Simulation summary

DFT (PBEsol) run on LuYO3 (#156) finished: bulk modulus K = 156 GPa
DFT-LDA run on Al3P2Sb (#156) finished: formation energy = -0.38 eV atom⁻¹
DFT (PBEsol) run on sphalerite (ZnS), (001) biaxial strain, ε = -1.5% finished: calculated bandgap energy = 2.10 eV; vs measured: unstrained ZnS (cubic, F-43m): band gap 3.68 eV (298 K)
EAM (force field) run on Cu (#225) finished: V/N = 11.8 Å³ per atom; vs measured: volume 11.49 Å³/atom (180 K, diffraction)
DFT-LDA run on A15 Mo3Ge finished: electronic density of states near the Fermi level (within about 0.4 eV) = 0.497 states/eV per atom
DFT (PBEsol) run on KRhO2 (#166) (remark: doubtful) finished: mh* (harmonic average over directions) = 8.788 m0
HSE06@PBE run on w-BN (P63mc) finished: calculated bandgap energy = 6.60 eV; vs measured: BN (P63/mmc): optical gap 5.96 eV (deep-UV photoluminescence)
r²SCAN+rVV10 run on ScRh3 (#221) finished: electronic density of states near the Fermi level (within about 0.4 eV) = 0.844 states/eV per atom
DFT (PBEsol) run on NiAgCu2 (#123) finished: electronic density of states near the Fermi level (within about 0.2 eV) = 0.516 states/eV per atom, Fermi-surface average of vF = 4.753 10⁵ m/s, GH = 54.40 GPa, polycrystalline Young's modulus (Hill) = 147.1 GPa, c11 = 208.6 GPa, c12 = 136.8 GPa
DFT (PBEsol) run on B2 RhAl, -0.5% uniaxial strain parallel to [111] finished: ab-plane ρ × λ = 16.72 10⁻¹⁶ Ω m², ρ0λ along c = 17.14 10⁻¹⁶ Ω m², energy difference ΔE with respect to the unstrained lattice = 0.328 meV/atom, longitudinal stress in uniaxial tension (+) or compression (−) = -1.568 GPa
PET-OMAD-S (machine-learned potential) run on AlGaSb2 (#115) finished: bulk modulus K = 48 GPa
EAM (force field) run on Nb (#229), -1% uniaxial strain parallel to [110] finished: energy difference ΔE with respect to the unstrained lattice = 0.591 meV/atom, longitudinal stress in uniaxial tension (+) or compression (−) = -1.060 GPa